Calculated properties

Calculations on Ni5Pt in P2/m with r2SCAN yield a density of states within about 0.2 eV of the Fermi level of 1.161 states/eV per atom, a spin polarisation near the Fermi level of -71.89 % and a largest spin moment on one atom of 0.828 μB. Calculations on TiSe in P63/mmc (+1.2% biaxial strain in the (0001) plane) with PBEsol yield a density of states within about 0.2 eV of the Fermi level of 0.635 states/eV per atom, an energy relative to the unstrained cell of 2.872 meV/atom and a mean in-plane stress, positive in tension of 2.133 GPa. Calculations on Co2FeIn in P4/mmm (in the unit cell of Co2FeAl) with PBEsol (remark: doubtful) yield a density of states within about 0.2 eV of the Fermi level of 0.468 states/eV per atom and a spin polarisation near the Fermi level of -18.32 %. Calculations on YAg3 in Fm-3m with PBE yield a density of states within about 0.2 eV of the Fermi level of 0.603 states/eV per atom, a mean Fermi velocity of 6.035 10⁵ m/s, a Drude plasma energy (mean over directions) of 5.596 eV and a resistivity times mean free path, ρλ (mean over directions) of 11.04 10⁻¹⁶ Ω m². Calculations on Fe3NiP4 in Pm ([100] axis strained uniaxially by +3%) with optB88-vdW yield a density of states within about 0.2 eV of the Fermi level of 0.437 states/eV per atom, an energy relative to the unstrained cell of 9.993 meV/atom and a uniaxial stress, positive in tension of 8.897 GPa. With rSCAN, we obtain for NiTe2Zr6 in P-62m (biaxially strained by -2.4% in the (10-10) plane) a density of states within about 0.2 eV of the Fermi level of 0.552 states/eV per atom, an energy relative to the unstrained cell of 17.55 meV/atom and a mean in-plane stress, positive in tension of -5.722 GPa. With PBE, we obtain for As2Hg3PSr3 in P-6 a density of states within about 0.2 eV of the Fermi level of 0.380 states/eV per atom. With PBEsol, we obtain for CrN5Ti3Zr in I4mm (biaxially strained by -0.8% in the (001) plane) a density of states within about 0.2 eV of the Fermi level of 0.361 states/eV per atom, a spin polarisation near the Fermi level of -13.00 %, a largest spin moment on one atom of 1.956 μB, an energy relative to the unstrained cell of 2.569 meV/atom and a mean in-plane stress, positive in tension of -5.419 GPa. With r2SCAN, we obtain for fcc Ni a density of states within about 0.2 eV of the Fermi level of 1.388 states/eV per atom, a mean Fermi velocity of 3.318 10⁵ m/s, a spin polarisation near the Fermi level of -79.85 % and a largest spin moment on one atom of 0.748 μB. As measured, it has an ordered moment of 0.62 μB (for Ni, neutron scattering). Calculations on NiSbTe4 in P2/m (biaxially strained by -0.8% in the (010) plane) with PBE+D3(BJ) yield a density of states within about 0.2 eV of the Fermi level of 0.596 states/eV per atom, an energy relative to the unstrained cell of 1.174 meV/atom and a mean in-plane stress, positive in tension of -0.897 GPa. Calculations on simple cubic Si (2.5 GPa) with r2SCAN yield a density of states within about 0.2 eV of the Fermi level of 0.392 states/eV per atom and a mean Fermi velocity of 13.67 10⁵ m/s. With rSCAN, we obtain for anti-ThCr2Si2-type BiEr2O2 in I4/mmm (4 GPa) (remark: doubtful) a density of states within about 0.2 eV of the Fermi level of 1.976 states/eV per atom.